First-principles data

With r²SCAN+rVV10, we obtain for Ba8Rh3Pt [R-3m] a mean atomic volume of 41.4 Å^3/atom.

Calculations on Y2IrCu2 [C2/c] with r²SCAN yield a mean atomic volume of 19.2 Å^3/atom.

With r²SCAN, we obtain for hexagonal CoRh₃ [P6₃/mmc] a mean atomic volume of 13.2 Å^3/atom.

Calculations on tetragonal BaSr₉Ca₂ [P4/mmm] with r²SCAN yield a mean atomic volume of 55.6 Å^3/atom.

With r²SCAN, we obtain for kamchatkite KCu₃O(SO₄)₂Cl [Pnma] a mean atomic volume of 13.9 Å^3/atom. Experimentally, KCu3O(SO4)2Cl (Pna21) has a volume of 13.70 Å³/atom (diffraction).

With r²SCAN+U+rVV10, we obtain for tetragonal Tl₂MnBr₄Cl [P4/mmm] a mean atomic volume of 31.1 Å^3/atom.

With r²SCAN, we obtain for triclinic Rb₄CeO₄ [P1̄] a mean atomic volume of 24.5 Å^3/atom.

Calculations on hexagonal PbAt₂ [P6₃mc] with r²SCAN+rVV10 yield a mean atomic volume of 44.5 Å^3/atom.